We ran RS-DDH on a neutral oxygen-site vacancy (V_O) (next to 4 In) in ordered In1.5Al0.5O3 (No. 187) (30-atom cell) and found that its theoretical widest gap in the density of states around E_F is 3.228 eV and its theoretical occupied-unoccupied gap is 3.228 eV.
We ran r2SCAN+D3(BJ) on substitutional selenium on the tellurium site (Se_Te) in AgGaSTe (No. 24) (1 in 8) and found that its theoretical widest gap in the density of states around E_F is 1.097 eV and its theoretical occupied-unoccupied gap is 1.097 eV.
We ran HSE06 on In substituting for Zn in Cu2ZnSiSe4 (Pmn21) (1 in 4) and found that its theoretical widest gap in the density of states around E_F is 1.047 eV and its theoretical occupied-unoccupied gap is 0.000 eV. Experiment gives undoped Cu2ZnSiSe4 (wurtz-stannite, Pmn21) a band gap of 2.2 eV (indirect, E parallel to c, extrapolated to 0 K).
We ran HSE06 on substitutional gallium on the silicon site (Ga_Si) in chalcopyrite ZnSiAs2 (12.5% Ga) and found that its theoretical widest gap in the density of states around E_F is 1.810 eV and its theoretical occupied-unoccupied gap is 0.000 eV. As measured, undoped ZnSiAs2 (I-42d) has a band gap of 1.7 eV.
When substitutional tin on the gallium site (Sn_Ga) (next to 4 As) in In3Ga2P2As3 (No. 44) (1 in 6) is calculated with HSE06, the theoretical widest gap in the density of states around E_F is 0.714 eV and the theoretical occupied-unoccupied gap is 0.000 eV.
We ran HSE06 on Ge substituting for P in Ga4PAs2Sb (Amm2) (1 in 4) and found that its theoretical widest gap in the density of states around E_F is 0.569 eV and its theoretical occupied-unoccupied gap is 0.000 eV.
We ran HSE06 on a neutral gallium-on-indium antisite (Ga_In) (site 2 of 2) in In3GaAl4N8 (No. 81) (32-atom cell) and found that its theoretical widest gap in the density of states around E_F is 2.969 eV and its theoretical occupied-unoccupied gap is 2.969 eV.
We ran HSE06 on ordered AlAs0.8Sb0.2 (No. 44) and found that its theoretical widest gap in the density of states around E_F is 1.525 eV and its theoretical occupied-unoccupied gap is 1.525 eV.